HSE06 gives rhombohedral KHTe (space group R3m) a theoretical VBM–CBM gap of 3.47 eV.

r2SCAN gives tetragonal GaNi4Gd2P3 (space group P4mm) a theoretical VBM–CBM gap of 0.00 eV.

HSE06 gives orthorhombic VPbO3Cl (space group Pnma) a theoretical VBM–CBM gap of 3.18 eV. Experimentally, it has a band gap of 2.25 eV (powder, diffuse reflectance).

r²SCAN+rVV10 gives orthorhombic Pd3Sr2Ba (space group Cmcm) a theoretical VBM–CBM gap of 0.00 eV.

r2SCAN predicts that monoclinic Sr3H10B2F2 (space group C2/m) has a theoretical VBM–CBM gap of 3.61 eV.

HSE06 predicts that MgZn2F6 (space group P-31m) has a theoretical VBM–CBM gap of 7.11 eV.

DD-r²SCANH with spin-orbit coupling predicts that tetragonal zirconium orthogermanate (space group I41/a) has a theoretical VBM–CBM gap of 6.68 eV.

HSE06 gives monoclinic AlHF2 (space group C2) a theoretical VBM–CBM gap of 7.15 eV.

r²SCAN+rVV10 gives orthorhombic Ba3OTe (space group Pnma) a theoretical VBM–CBM gap of 0.00 eV.

r2SCAN gives trigonal Mg2CaF6 (space group P-31m) a theoretical VBM–CBM gap of 8.25 eV.

HSE06 predicts that Sr11Te9Cl4 (space group R-3m) has a theoretical VBM–CBM gap of 2.60 eV.

r2SCAN gives monoclinic Sr2CaB2O6 (space group C2/m) a theoretical VBM–CBM gap of 4.59 eV.

PBE predicts that tetragonal Pt2Y2Gd3Sb (space group I-42m) has a theoretical VBM–CBM gap of 0.00 eV.

r2SCAN predicts that monoclinic Zr2NiS4 (space group Pm) has a theoretical VBM–CBM gap of 0.27 eV.

HSE06 predicts that rhombohedral Sc2CBr2 (space group R-3m) has a theoretical VBM–CBM gap of 1.51 eV.

PBE predicts that cubic ReNb (space group Pm-3m) has a theoretical VBM–CBM gap of 0.00 eV. Experimentally, ReNb (phase not stated) has a band gap of 0 eV (a metal, no gap).

HSE06+D3 gives tetradymite-type Bi2TeSe2 a theoretical VBM–CBM gap of 1.04 eV. Experimentally, Bi2TeSe2 (alloy, R-3m) has a band gap of 0.25 eV (ARPES at 10-80 K).

r2SCAN predicts that Ra3CoScO6 (space group Pc) has a theoretical VBM–CBM gap of 1.11 eV.

PBE gives trigonal Os4ZrCe (space group P-3m1) a theoretical VBM–CBM gap of 0.00 eV.

HSE06 predicts that triclinic TiInSBr5 (space group P-1) has a theoretical VBM–CBM gap of 2.62 eV.

r²SCAN+rVV10 predicts that monoclinic K3CsSe4 (space group C2) has a theoretical VBM–CBM gap of 1.89 eV.

HSE06+D3 gives rhombohedral titanium(II) chloride (space group R-3m) a theoretical VBM–CBM gap of 1.44 eV.

r²SCAN+rVV10 gives monoclinic OsLi4O6 (space group C2/m) a theoretical VBM–CBM gap of 1.28 eV.

r²SCAN+rVV10 predicts that ThRu2P2 (space group I4/mmm) has a theoretical VBM–CBM gap of 0.00 eV.